KAgF4 (I4/mcm): theory against experiment

Volume. Calculations give 16.53 Å³/atom with optB88-vdW, 18.06 Å³/atom with PBE, 14.87 Å³/atom with LDA, 15.9 Å³/atom with r²SCAN+rVV10, 17.36 Å³/atom with HSE06, 16.43 Å³/atom with r2SCAN, 16.33 Å³/atom with r²SCANh and 16.58 Å³/atom with PBEsol. Measurements give 16.17 Å³/atom (diffraction).

Lattice constant c. Calculations give 11.51 Å with PBEsol and 11.6 Å with HSE06. Measurements give 11.553 Å (diffraction) and 11.15 Å (KBrF4 type, X-ray powder diffraction).

Density. Calculations give 3.55 g/cm³ with HSE06, 3.42 g/cm³ with PBE, 3.78 g/cm³ with r²SCANh, 3.721 g/cm³ with PBEsol, 3.75 g/cm³ with r2SCAN and 3.88 g/cm³ with r²SCAN+rVV10. Experiment gives 3.81 g/cm³ (KBrF4 type, powder, X-ray density).